Mg5Pt6Al (Immm) by HSE06 hybrid DFT → calculated band gap 0.00 eV
GdNbO4 (I41/a), +2.4% biaxial strain in the (001) plane by HSE06 hybrid DFT → calculated band gap 5.44 eV [experimental value: unstrained GdNbO4 (monoclinic fergusonite, C2/c): band gap 4.93 eV (powder, UV-vis diffuse reflectance)]
VFeRhPt (Pmmm) by PBEsol+DMFT → calculated band gap 0.00 eV
C6H18BGaO (P21/c), at 2 GPa by r2SCAN+D3(BJ) → calculated band gap 6.30 eV
Cu$_{2}$SnSe$_{2}$Te (Imm2, no. 44) by HSE06 hybrid DFT (remark: doubtful) → calculated band gap 0.53 eV
infinite-layer YNiO$_{2}$ by HISS → calculated band gap 0.00 eV
Ag-In-Bi compound Ag$_{2}$In$_{3}$Bi (Fmm2, no. 42) by r2SCAN meta-GGA → calculated band gap 0.00 eV
BeHg$_{3}$SeTe$_{3}$ (Amm2, no. 38) by B3PW91 → calculated band gap 0.84 eV
PtSSe (P6$_{3}$mc, no. 186) by revPBE0 → calculated band gap 1.54 eV
Ba$_{2}$NiPtRu$_{2}$Ge$_{4}$ (P$\bar{4}$m2, no. 115), biaxially strained by +2.25% in the (001) plane by optB88-vdW → calculated band gap 0.00 eV
yttrium copper sulfide (YCuS$_{2}$) (C2/m, no. 12) by r2SCAN meta-GGA → calculated band gap 1.74 eV
Mg3Cu4Al (I4/mmm) by PBEsol+D3(BJ) → calculated band gap 0.00 eV
lutetium nickel oxide (Lu$_{2}$Ni$_{2}$O$_{7}$) (Fd$\bar{3}$m, no. 227) by HSE06 hybrid DFT → calculated band gap 1.92 eV
C$_{16}$H$_{16}$N$_{2}$S$_{4}$ (P$\bar{1}$, no. 2) by HSE06+D3(BJ) → calculated band gap 2.90 eV
MnCo2Al4 (R-3m) by HSE06 hybrid DFT → calculated band gap 0.00 eV
Mg3Hg2Se5 (R3m), on the lattice of Cd3Hg2Se5 by DFT (PBEsol) (remark: doubtful: the gap is so narrow that the bands may be crossed or inverted) → calculated band gap 0.11 eV